Computed values

When a Tl-for-In substitution (Tl_In) (4-fold site) in MgSnIn4S8 (R3m) (1 in 8) is calculated with MGGAC, the DOS within ~0.4 eV of EF is 0.072 states/eV per atom.

We ran r2SCAN on a neutral vacancy on the Ti sublattice (V_Ti) (8-fold site) in Ti5Pt3 (P63/mcm) (32-atom cell) and found that its DOS within ~0.4 eV of EF is 1.000 states/eV per atom.

We ran LDA on Y3GeTe2 (C2/m) and found that its DOS within ~0.4 eV of EF is 0.335 states/eV per atom.

We ran HSE06 on full-Heusler Co2FeSi and found that its DOS within ~0.4 eV of EF is 0.111 states/eV per atom, its degree of spin polarisation around EF is 99.93 % and its highest spin magnetic moment among all atomic sites is 3.298 μ_B. As measured, it has an ordered moment of 2.6 μB (L2_1 full Heusler, for Fe, 300 K, XMCD at L2).

We ran LDA on AuBiSbF12 (P1) and found that its DOS within ~0.4 eV of EF is 0.176 states/eV per atom.

When a Ga-for-Zn substitution (Ga_Zn) in RhPt3Zn4 (P4/mmm) (1 in 16) is calculated with r2SCAN (remark: doubtful: the cells may differ in a second way, such as a distortion that only some of them made, so their differences needn't come from the stated change), the DOS within ~0.4 eV of EF is 0.255 states/eV per atom.

When In substituting for Al in W2MoAl (P42/mmc) (1 in 8) is calculated with PBEsol, the DOS within ~0.4 eV of EF is 0.409 states/eV per atom.

We ran r2SCAN on a Pb-for-In substitution (Pb_In) in MgLaAgIn (F-43m) (1 in 8) and found that its DOS within ~0.4 eV of EF is 0.392 states/eV per atom.

When a Ga-for-Zn substitution (Ga_Zn) (3-fold site) in Ca3RhZn3 (P-1) (1 in 12) is calculated with HSE06, the DOS within ~0.4 eV of EF is 0.500 states/eV per atom.

When a neutral vacancy on the N sublattice (V_N) (site 2 of 2) in Ti5CN4 (I4/mmm) (50-atom cell) is calculated with HSE06, the DOS within ~0.4 eV of EF is 0.309 states/eV per atom.

We ran r2SCAN+SOC on LaAg3Al (I4mm) and found that its DOS within ~0.4 eV of EF is 0.683 states/eV per atom.

We ran r2SCAN on HfZrMoRh (F-43m) and found that its DOS within ~0.4 eV of EF is 0.798 states/eV per atom.

When a Ge-for-Al substitution (Ge_Al) (next to 8 Al and 4 Mg) in MgAl2 (Fddd) (1 in 16) is calculated with PBEsol, the DOS within ~0.4 eV of EF is 0.421 states/eV per atom.

We ran r2SCAN+rVV10 on La2FeNiGe4 (Amm2) and found that its DOS within ~0.4 eV of EF is 0.503 states/eV per atom, its degree of spin polarisation around EF is -22.27 % and its highest spin magnetic moment among all atomic sites is 2.460 μ_B.

When IrRh6Zn (P4/mmm) is calculated with HSE06, the DOS within ~0.4 eV of EF is 0.608 states/eV per atom.

When Hg2Mg2S3Te (P4mm) is calculated with HSE06, the DOS within ~0.4 eV of EF is 0.109 states/eV per atom.

We ran HSE12s on a neutral vacancy on the Ge sublattice (V_Ge) in Ca2Ir2GeSi (P4mm) (24-atom cell) and found that its DOS within ~0.4 eV of EF is 0.401 states/eV per atom.

When Fe4Ir7Ni (P-3m1) is calculated with PBEsol, the DOS within ~0.4 eV of EF is 1.157 states/eV per atom, the degree of spin polarisation around EF is 7.57 % and the highest spin magnetic moment among all atomic sites is 2.297 μ_B.

We ran HSE06 on a Nb-for-Ta substitution (Nb_Ta) in L10 TaIr (6.25% Nb) and found that its DOS within ~0.4 eV of EF is 0.599 states/eV per atom.

When an Al-for-Si substitution (Al_Si) in Y3Si2 (P4/mbm) (25% Al) is calculated with LDA, the DOS within ~0.4 eV of EF is 0.910 states/eV per atom.

We ran HSE06 on Mn substituting for Fe in a sheet of FeNiTe (1 in 8) (remark: doubtful: the cells may differ in a second way, such as a distortion that only some of them made, so their differences needn't come from the stated change) and found that its DOS within ~0.4 eV of EF is 0.188 states/eV per atom, its degree of spin polarisation around EF is -3.87 % and its net μ_spin per cell is 31.72 μ_B.

We ran SG4 on Ca4Ir (I41/amd) and found that its DOS within ~0.4 eV of EF is 0.603 states/eV per atom.

We ran HSE12 on neutral Ti on the Ga site (Ti_Ga) (next to 4 Ga, 1 Hf and 7 Ti) in HfTi5Ga6 (Immm) (36-atom cell) and found that its DOS within ~0.4 eV of EF is 0.491 states/eV per atom.

We ran r2SCAN on a Sc-for-Nb substitution (Sc_Nb) in A15 triniobium germanide (Pm-3n) (4.17% Sc) and found that its DOS within ~0.4 eV of EF is 1.001 states/eV per atom.